Computed values

Cu12As4S13 [I-43m], +2% isotropic strain within the (001) plane by PET-OMAD-S (machine-learned potential) -> V/N 17.8 Å^3/atom [experimental value: unstrained Cu12As4S13 (I-43m): volume 18.24 Å³/atom (diffraction)]
Sr2CaO3 [P-3m1] by PBEsol -> V/N 15.8 Å^3/atom
ordered Sn0.5Ge0.25Si0.25O2 [C2] by PBEsol -> V/N 15.8 Å^3/atom
Ga2PSb [P3m1] by AM05 -> V/N 24.7 Å^3/atom
Ru-Mo compound RuMo4 [I4/mmm], at p = 3 GPa by MACE-MPA-0 (machine-learned potential) -> V/N 15.4 Å^3/atom
calcium cobalt nickel phosphide CaCoNiP2 [I-4m2], +2.4% [001] uniaxial strain by CHGNet 0.3.0 (machine-learned potential) -> V/N 14.2 Å^3/atom
ordered In0.25Al0.75As [Cm], -1% [001] uniaxial strain by SevenNet-l3i5+D3(BJ) (machine-learned potential) -> V/N 24.1 Å^3/atom
yttrium iron cobalt germanide Y5Fe2Co3Ge [Cmcm] by PBE -> V/N 19.5 Å^3/atom
Co-Bi compound CoBi [P6_3/mmc] by LDA -> V/N 17.7 Å^3/atom
stannite-type CdCu2SiTe4 by SevenNet-0+D3(BJ) (machine-learned potential) -> V/N 27.2 Å^3/atom
Fe-Pt-Ni compound FePtNi6 [P4/mmm], -1.5% isotropic strain within the (001) plane by PBEsol -> V/N 11.0 Å^3/atom
Nb2HfCN2 [P3m1] by PET-OMat-S (machine-learned potential) -> V/N 11.5 Å^3/atom
niobium tungsten molybdenum sulfide NbWMo2S8 [P3m1] by GFN1-xTB (tight binding) -> V/N 17.2 Å^3/atom
HfGeSi [C2/c] by PBEsol -> V/N 16.5 Å^3/atom
LiYH2F2 [R3m] by SevenNet-l3i5+D3(BJ) (machine-learned potential) -> V/N 13.6 Å^3/atom
Mn-Zn compound MnZn [Pm-3m] by r2SCAN (remark: doubtful) -> V/N 14.4 Å^3/atom [experimental value: volume 14.47 Å³/atom (diffraction)]
calcium lead oxide Ca2PbO4 [Pbam] by MACE-MPA-0 (machine-learned potential) -> V/N 14.3 Å^3/atom [experimental value: volume 13.73 Å³/atom (diffraction)]
Mg4CBr4 [I4/mmm] by PBE -> V/N 20.3 Å^3/atom
Na2Cu2TeO6 [C2/m], +1% uniaxial strain along [001] by PBEsol -> V/N 12.5 Å^3/atom [experimental value: unstrained Na2Cu2TeO6 (C2/m): volume 12.23 Å³/atom (200 K, diffraction)]
titanium palladium silicide TiPdSi2 [P2_1/m] by PET-OMAD-S (machine-learned potential) (remark: doubtful: it relaxed to a cell whose proportions differ from the given one's by over 8%) -> V/N 14.6 Å^3/atom
rutile VO2 [P4_2/mnm] by LDA (remark: doubtful) -> V/N 9.3 Å^3/atom [experimental value: volume 9.77 Å³/atom (diffraction)]
ε-TaN [P-62m] by r2SCAN -> V/N 11.4 Å^3/atom [experimental value: volume 11.34 Å³/atom (diffraction)]
TlInAsBr [Fmmm] by PET-OMat-S (machine-learned potential) -> V/N 30.9 Å^3/atom
β-quartz GeO2 [P6_222], at p = 6 GPa by PBEsol -> V/N 15.4 Å^3/atom [experimental value: GeO2 (P42/mnm) at ambient pressure: volume 9.22 Å³/atom (diffraction)]